thortveitite (Sc2Si2O7) (C2/m) | HSE06 | theoretical band gap 6.39 eV
Mg2YSi2 (P4/mmm), -1.6% biaxial strain in the (001) plane | HSEsol | theoretical band gap 0.00 eV
B19 MoRh, sheared by +1.5% between the [100] and [001] axes | r2SCAN+D3(BJ)-ATM | theoretical band gap 0.00 eV; vs experimental value: unstrained MoRh (phase not stated): band gap = 0 eV (a metal, no gap)
monoclinic CdAu2F8 (No. 12) | r2SCAN+rVV10 (remark: doubtful) | theoretical band gap 2.19 eV
Ba2PbSnO6 (C2/m) | DD-PBE0 | theoretical band gap 1.47 eV
tetragonal CaAgCuSi2 (No. 119), pressure: 4.5 GPa | HSE06 | theoretical band gap 0.00 eV
orthorhombic ordered Ga0.75Al0.25Sb0.25As0.75 (No. 25) | revM06 | theoretical band gap 2.42 eV
cubic Mn3Fe (No. 221) | GW (G₀W₀@PBEsol) | theoretical band gap 0.00 eV
monoclinic FrAu3SeS (No. 8) | HSE06 | theoretical band gap 2.53 eV
In2N (R-3m) | HSE06+D3(BJ) | theoretical band gap 0.00 eV
Zn3Cd2In2S8 (F222) | HSEsol | theoretical band gap 2.32 eV
CsIF6 (R-3m) | DD-RSH-CAM | theoretical band gap 7.93 eV
orthorhombic MgVO3 (No. 63), +1.6% equibiaxial strain in (100), other strain components zero | HISS | theoretical band gap 5.35 eV
BaSrSeSO8 (P3m1), -0.5% biaxial strain in the (10-10) plane | r²SCAN | theoretical band gap 4.96 eV
monoclinic FrRbCuAgTe2 (No. 12) | SCAN+rVV10 | theoretical band gap 0.51 eV
hcp Au (P63/mmc), started as hcp | r²SCAN | theoretical band gap 0.00 eV; vs experimental value: Au (phase not stated): band gap = 0 eV (a metal, no gap)
kesterite-type Cu2ZnGeSe4, in the Cu2ZnSnSe4 lattice | r²SCAN (remark: doubtful: the gap is so narrow that the bands may be crossed or inverted) | theoretical band gap 0.12 eV; vs experimental value: unstrained Cu2ZnGeSe4 (I-4): band gap = 1.38 eV (powder, diffuse reflectance)
rhombohedral Ga3Al2N4P (No. 160), ε_biax = +1% in the (10-10) plane | HSE06 | theoretical band gap 0.00 eV
hexagonal BiSeCl (No. 186) | HSE06+D3 | theoretical band gap 2.02 eV
tetragonal LiIn2PS2 (No. 119) | LAK | theoretical band gap 2.09 eV
tetragonal W2Ru (No. 123), in the Ta2Ru lattice | MN15-L | theoretical band gap 0.00 eV
monoclinic BaRh2Zn (No. 12) | GGA-PBEsol (remark: doubtful: it relaxed to a cell whose proportions differ from the given one's by over 8%) | theoretical band gap 0.00 eV
tetragonal Mg2ScCu (No. 99) | HSE06 | theoretical band gap 0.00 eV
Mg4SnZnO6 (P-3m1) | HSE06 | theoretical band gap 0.85 eV
SnGeS4 (I-4) | MVS | theoretical band gap 3.34 eV
tetragonal RuPt2AuAl2 (No. 115), in the RuPt2CuAl2 lattice | HSE06 | theoretical band gap 0.00 eV
rhombohedral TaInO2 (No. 166) | PBEsol+SOC | theoretical band gap 0.00 eV
monoclinic Ta2AgPdAl2 (No. 12) | HSE06 | theoretical band gap 0.00 eV
trigonal Cr2MoRh9 (No. 164) | HSE06 | theoretical band gap 0.00 eV
CaAlPO (P63mc), on the lattice of CaAlAsO | N12-SX | theoretical band gap 3.26 eV
rhombohedral LaHCl2 (No. 160) | HSE06+D3 | theoretical band gap 5.74 eV
trigonal Cs6OTe2 (No. 164) | GW (G₀W₀@PBEsol) | theoretical band gap 2.69 eV